Formula & Symmetry & Case & experiment & Theory & Volume [Å³/atom] \\
\hline
ReSnSTe$_{3}$ & P3m1, #156 & at 2 GPa & - & PBE+D3(BJ) & 23 \\
Al$_{2}$Cu$_{2}$Ag$_{2}$Au$_{3}$ & P3m1, #156 & - & - & EAM (force field) & 16 \\
face-centered cubic W & - & - & W (Im-3m): volume = 15.85 Å³/atom (298 K, diffraction) & AM05 & 16 \\
Al$_{4}$NPSb$_{2}$ & R3m, #160 & - & - & PBEsol & 22 \\
HfVO4 & P-4m2 & - & - & PBEsol & 10 \\
ZrZnK$_{2}$S$_{4}$ & F$\bar{4}$3m, #216 & - & - & PBE & 38 \\
α-LiAlO2 & R-3m & - & LiAlO2 (P41212): volume = 10.52 Å³/atom (diffraction) & PET-OMat-S+D3(BJ) (machine-learned potential) & 8 \\
Hf2Ti2MoN5 & I4mm & - & - & PET-OMat-S (machine-learned potential) & 11 \\
orthorhombic Ti$_{2}$La$_{2}$O$_{7}$ & Cmc2$_{1}$, #36 & - & Ti2La2O7 (P21): volume = 12.65 Å³/atom (diffraction) & PET-MAD-S 1.6 (machine-learned potential) & 13 \\
Cd4Al6O12S & I-43m & -2% uniaxial strain along [111] & - & PBE & 15 \\
PtTe2 & P-3m1 & - & volume = 24.43 Å³/atom (diffraction) & r²SCAN+rVV10 & 25 \\
AlB$_{3}$N$_{4}$ & P3m1, #156 & -2% biaxial strain in the (11-20) plane & - & PET-MAD-S 1.6 (machine-learned potential) & 7 \\
Al$_{2}$GaInP$_{4}$ & Cm, #8 & -3% biaxial strain in the (001) plane & - & GFN1-xTB (tight binding) & 22 \\
AlGa$_{2}$N$_{3}$ & P3m1, #156 & +1.6% uniaxial strain along [0001] & - & PBEsol & 11 \\
Nb$_{2}$LiKO$_{6}$ & R32, #155 & - & - & SevenNet-l3i5 (machine-learned potential) & 13 \\
AlNb$_{2}$C MAX phase & P6$_{3}$/mmc, #194 & - & - & MACE-MPA-0 (machine-learned potential) & 15 \\